Simulation summary

Q: What does DFT-LDA give for Ag2CuSn intermetallic [No. 31]?
A: The density of states within about 0.2 eV of the Fermi energy is 0.266 states/eV per atom.

Experiment gives SrAu5 (P6/mmm) a volume of 21.10 Å³/atom (diffraction).
Task: estimate the DFT (PBEsol) result for SrAu5 intermetallic [No. 191] (remark: doubtful).
Answer: mean atomic volume 20.7 Å³/atom

Task: estimate the DFT (PBEsol) result for TaW5Mo2 intermetallic [No. 6] (under biaxial strain of +2% in the (010) plane).
Answer: mean atomic volume 16.2 Å³/atom

Q: What does DFT-LDA give for HfZrGeSiO8 [I-4] (remark: doubtful)?
A: The reciprocal of the direction-averaged inverse hole effective mass is 1.514 m_0.

Q: What does DFT (PBE) give for InAlPSb [No. 160]?
A: The density of states within about 0.2 eV of the Fermi energy is 0.076 states/eV per atom.

Q: What does PET-MAD-S 1.6 (machine-learned potential) give for Ag2AlInTe4 (silver aluminum indium telluride) [No. 82] (under biaxial strain of -1.6% in the (001) plane)?
A: The energy difference ΔE with respect to the unstrained lattice is 2.027 meV atom⁻¹ and the average in-plane stress (σ_xx + σ_yy)/2 (tensile > 0) is -0.638 GPa.

In the lab, Hf2Cu (I4/mmm) shows a volume of 18.64 Å³/atom (diffraction).
Q: What does DFT (PBEsol) give for MoSi2-type Hf2Cu?
A: The mean atomic volume is 18.0 Å³/atom.

Task: estimate the SevenNet-l3i5 (machine-learned potential) result for Ti7CrN8 (titanium chromium nitride) [No. 164] (remark: without LO-TO splitting).
Answer: highest phonon wavenumber at q = 0 (without LO–TO splitting) 624 cm^-1

Task: estimate the PET-OMat-S+D3(BJ) (machine-learned potential) result for GaAl5As6 (gallium aluminum arsenide) [No. 25] (under biaxial strain of +3% in the (001) plane).
Answer: energy difference ΔE with respect to the unstrained lattice 13.03 meV atom⁻¹ and average in-plane stress (σ_xx + σ_yy)/2 (tensile > 0) 2.978 GPa

Q: What does HSE06@PBE give for K3Ta2NbO9 [P-3m1]?
A: The calculated direct band gap is 3.910 eV.

Q: What does PBE0 give for KCd4P3 [R-3m]?
A: The calculated E_gap is 1.25 eV.

Task: estimate the DFT (PBE) result for Co2AlNi intermetallic [No. 187].
Answer: density 7.251 g/cc, average nearest-neighbor distance ⟨d_NN⟩ 2.479 Å, unit-cell parameter a 2.604 Å, c lattice constant 7.939 Å and mean Al-site bond distance (CN = 12) 2.558 Å